At the phonons alone in PBEsol, at 300 K level, ZrRuBi (F-43m) shows an electronic mean free path ℓ at T = 300 K of 2.0 nm.

At the r2SCAN+rVV10 level, Nb5Sn6Se16 (C2, No. 5) shows a calculated E_gap of 0.00 eV.

According to HSE06, Tl9SbTe3S3 (P1) has a calculated E_gap of 0.89 eV.

According to rev-vdW-DF2, InGa3Se2S2 (P3m1) has a magnetic moment per atom of 0.00 μB per atom.

According to r2SCAN, BeZr2Si3 (P-6m2, No. 187) has a cell volume per atom of 15.5 Å³ per atom.

According to r2SCAN, Al2Ca5Sb6 (Pbam, No. 55) has a ρ of 4.29 g/cm3, a signed distance to the hull of all other phases (positive above) of -17 meV/atom and an energy of cohesion of 3.48 eV atom⁻¹. As measured, Al2Ca5Sb6 (Pbam) has a density of 4.26 g/cm³ (Ca5Ga2As6 type, single crystal, directly measured density, not X-ray).

At the r2SCAN+rVV10 level, K3SbSe3S (Cc, No. 9) shows a cell volume per atom of 30.7 Å³ per atom.

According to HSE06, Ra2SrF6 (I4/mmm) has a cell volume per atom of 19.9 Å³ per atom.

At the r2SCAN level, RhThP (P6_3/mmc, No. 194) shows a ρ of 10.27 g/cm3, a signed distance to the hull of all other phases (positive above) of -41 meV/atom, an energy of cohesion of 6.36 eV atom⁻¹ and a DOS at the Fermi level of 0.36 per eV per atom.

According to PBEsol, at 300 K with vibrations, CoZr2 (I4/mcm, No. 140) has an atomic volume at 300 K with phonon contributions (PBEsol) of 17.78 Å³ per atom. Experimentally, CoZr2 (I4/mcm) has a volume of 18.62 Å³/atom (diffraction).

According to r2SCAN+rVV10, ZnHfN2 (P3m1) has a V_zz(Zn) of -6.31 10²¹ V/m², an EFG asymmetry parameter η at Zn of 0.00, a highest ⁶⁷Zn NQR transition frequency ν_NQR of 5.59 MHz and a quadrupole coupling constant of ⁶⁷Zn of 18.62 MHz.

According to G₀W₀@r2SCAN, cubic sodium thiophosphate has a smallest direct energy gap from single-shot GW with r²SCAN orbitals and eigenvalues of 4.38 eV and a r2SCAN-based G0W0 direct–fundamental gap difference of 0.00 eV. Measurements on Na3PS4 (P-421c) find a band gap of 4.05 eV (powder, UV-vis diffuse reflectance).

At the r2SCAN level, Sr3Be2P2F4 (I4/mmm) shows a calculated direct gap E_g^dir of 1.80 eV.

According to r2SCAN, ordered SrAuGe0.5Si0.5 (P-6m2, No. 187) has a formation energy from the elements of -0.72 eV atom⁻¹.

At the r2SCAN level, Li2V8Au3H7 (I4mm) shows a cell volume per atom of 9.8 Å³ per atom.

At the r2SCAN+rVV10 level, MgAgGe (P4/nmm) shows a magnetic moment per atom of 0.00 μB per atom.

According to r2SCAN, La2Rh2Au (Cmmm) has a cell volume per atom of 23.2 Å³ per atom.

At the G0W0 with spin-orbit coupling level, lead tellurite (PbTeO3) (P4_1, No. 76) shows a calculated E_gap of 4.04 eV.

At the G0W0 with spin-orbit coupling level, GaSi3P (R3m, No. 160) shows a calculated E_gap of 1.38 eV.

At the r2SCAN level, Nb3Pb2TlO10 (C2/m, No. 12) shows a magnetic moment per atom of 0.00 μB per atom.

According to PBEsol, CuMgLa (P-62m, No. 189) has a resistivity of a square wire of width 8 nm at 300 K of 69.7 μΩ-cm.

According to HSE06, Ti2Ca2BaH14 (I4/mmm, No. 139) has a calculated direct gap E_g^dir of 3.30 eV.

At the a calculation of effective masses (r2SCAN on HSE06's structure, without spin-orbit coupling) level, InCd2YS4 (P-3m1, No. 164) shows an effective hole mass m_h* along the direction of smallest mass of 0.84 m_0, a hole effective mass in the heaviest direction of 1.27 m_0, a separation ΔE between the top valence band and the next lower band at the hole band edge of 1.15 eV, a smallest vertical gap to the next band up among states near the conduction band edge of 1.43 eV and a minimum same-k energy spacing between the topmost valence band and the next near the valence band maximum in r²SCAN of 0.85 eV.

According to isotropic Eliashberg theory in PBEsol, ZnCuSb (F-43m, No. 216) has a superconducting T_c within the isotropic approximation to Eliashberg theory of 0.3 K.

According to HSE06+D3, KCaH3 (Pm-3m) has a calculated direct gap E_g^dir of 4.50 eV, a ρ of 1.62 g/cm3 and a signed distance to the hull of all other phases (positive above) of 62 meV/atom.

At the r2SCAN+rVV10 level, SnInTlTe4 (I222, No. 23) shows a magnetic moment per atom of 0.00 μB per atom.

According to r2SCAN, Re2TaHf (Fm-3m, No. 225) has a ρ(300 K) of 5.9 μΩ-cm.

According to r2SCAN+rVV10, Mg2NCl (R-3m) has a formation energy from the elements of -1.45 eV atom⁻¹.

According to r2SCAN, from the optical spectrum, AlPdBa (Pbcm, No. 57) has a free-carrier plasma frequency ω_p of 2.82 eV.

According to r2SCAN, SrLiH2F (P4mm, No. 99) has a formation energy from the elements of -1.65 eV atom⁻¹.

At the r2SCAN level, GaPbBr3 (R3c, No. 161) shows a hole effective mass in the heaviest direction of 2.102 m_0, a separation ΔE between the top valence band and the next lower band at the hole band edge of 0.71 eV, an average effective mass of the heavier carrier of 1.07 m_0 and a ⟨m*⟩(heavier carrier)/⟨m*⟩(lighter carrier) of 1.06.

According to HSE06, BiB2O4F (P32) has a formation energy from the elements of -2.27 eV atom⁻¹.